First-principles data

L12 LaTl3 in Pm-3m, Hg substituting for Tl, 1 in 24 by r²SCAN -> energy of substitution 0.04 eV
SrZn2As2 in P-3m1, (11-20) surface, 6.4 Å film by CHGNet 0.3.0 (machine-learned potential) -> surface energy γ 0.31 J/m²
Sn2GeSeTe2 in P3m1, In substituting for Sn (6-fold site), 25% In by GGA-PBE -> lattice constant a 4.306 Å, c lattice constant 10.94 Å, average distance from the impurity site to the 6 nearest atoms 3.176 Å, ΔV_atom/V_atom -2.065 %
rhombohedral Rh2S3 (rhodium(III) sulfide) in R-3c, no. 167 by PET-OMAD-S+D3(BJ) (machine-learned potential) -> average volume per atom 15.4 A^3/atom; vs expt.: Rh2S3 (Pbcn): volume = 15.54 Å³/atom (diffraction)